1. In8ZrRu(BO3)10 (P1, triclinic): DFT-r2SCAN volume per atom 10.4 A^3/atom
2. CuMnVO4 (Cmcm, orthorhombic): r2SCAN+U volume per atom 11.6 A^3/atom [observed: volume 11.67 Å³/atom (293 K, diffraction)]
3. Ga8SnO12F4 (C2/m, monoclinic): rev-vdW-DF2 volume per atom 11.4 A^3/atom
4. Al2Ge2O7 (Fdd2, orthorhombic): DFT-r2SCAN volume per atom 11.3 A^3/atom [observed: Al2Ge2O7 (C2/c): volume 11.39 Å³/atom (diffraction)]
5. ordered Sn0.1Ge0.9 (I-4, tetragonal): DFT-r2SCAN volume per atom 23.8 A^3/atom
6. Hf2MoC3 (P-3m1, trigonal), ISPIN = 1: DFT-r2SCAN volume per atom 11.7 A^3/atom
7. YVRu2 (Fm-3m, cubic): DFT-r2SCAN volume per atom 16.1 A^3/atom
8. TlErZnS3 (R-3m, rhombohedral): r2SCAN+rVV10 volume per atom 23.3 A^3/atom